Simulation summary

Formula & Symmetry & Case & measured & Method & Remark & Result \\
\hline
CsBiMoSe₅ & P1 & - & - & DFT-r2SCAN & - & theoretical density 5.36 g/cm3; ΔE vs. competing phases 50 meV atom⁻¹; cohesive energy 3.35 eV per atom \\
BaIrGe3 & I4mm & - & - & DFT-r2SCAN & - & heat of formation -0.56 eV per atom \\
NiPtS2 & P42/m & - & - & r2SCAN+rVV10 & - & atomic volume 15.7 Å³ per atom \\
Fe₂MnGe & P4/mmm & - & Fe2MnGe (hexagonal DO19, P63/mmc): saturation moment per atom = 1.212 μB (5 K, vibrating sample magnetometry) & DFT-r2SCAN & - & highest magnetic moment on any atom 2.84 Bohr magnetons; spontaneous magnetization 1.76 T; absolute DOS spin polarization at EF 24 %; lowest energy among non-FM spin configurations, referenced to FM 45 meV per magnetic atom \\
SrNdCrRuO6 & P21 & (112) surface & - & DFT-r2SCAN & - & surface energy γ 1.48 J/m2 \\
Ge₃MoO₆ & P1̄ & - & - & r2SCAN+U & - & net spin moment 0.00 μB per atom \\
AgCo₃Ru₄O₁₂ & Im3̄ & - & - & DFT-r2SCAN & - & heat of formation -1.08 eV per atom \\
Ga₄As₃N & P4̄3m & - & - & DFT-r2SCAN & - & incompressibility 88 GPa \\
Rb₄NaGeO₃(NH)(NH₂) & P1̄ & - & - & G0W0 with the Bethe-Salpeter equation (from r2SCAN) & - & computed optical energy gap from BSE on top of G0W0 3.75 eV; lowest direct exciton energy (G0W0+BSE) 3.75 eV; computed binding energy of the exciton associated with the optical gap 0.76 eV \\
Nb₂VO₅ & Cc & - & - & r2SCAN+U & - & heat of formation -2.67 eV per atom \\
Na₇CuOs₄Ta₄O₂₄ & R3 & transition: Néel & - & HSE06 fit to orders & - & θCW (HSE06, fit to magnetic configurations) -626 K \\
SrCd₂Te₂O₇ & C2 & - & - & DFT-HSE06 & - & computed minimum vertical gap between the valence and conduction bands 4.16 eV \\
VTeS & C2/m & - & - & r2SCAN+rVV10 & - & atomic volume 21.8 Å³ per atom \\
FeRuP₃ & Pnma & - & - & r2SCAN+rVV10 & - & heat of formation -0.52 eV per atom \\
La₃ScGe₃ & Pbam & - & - & DFT-r2SCAN & the magnetic order is undecided & highest magnetic moment on any atom 0.28 Bohr magnetons; spontaneous magnetization 0.04 T; absolute DOS spin polarization at EF 0.00 %; lowest energy among non-FM spin configurations, referenced to FM 1 meV per magnetic atom \\
NiAl₂ZrN₄ & P3m1 & - & - & DFT-r2SCAN & - & heat of formation -1.21 eV per atom \\